Task: estimate the CHGNet 0.3.0 (machine-learned potential) result for SnSi3 in R3m, #160 (remark: without LO-TO splitting).
Answer: highest Γ-point phonon frequency 320 cm-1

Task: estimate the optB88-vdW result for 3C-gallium phosphide (remark: without LO-TO splitting).
Answer: highest Γ-point phonon frequency 342 cm-1
Experiment gives GaP (F-43m) a highest zone-centre phonon of 364.2 cm⁻¹ (far-infrared ellipsometry).

Task: estimate the MEAM (force field) result for CrFeCoNi in Pmm2, #25 (remark: without LO-TO splitting).
Answer: highest Γ-point phonon frequency 264 cm-1

Task: estimate the PBE result for AgAl in P-6m2, #187 (under uniaxial strain of +0.8% in the [0001] direction) (remark: without LO-TO splitting).
Answer: highest Γ-point phonon frequency 243 cm-1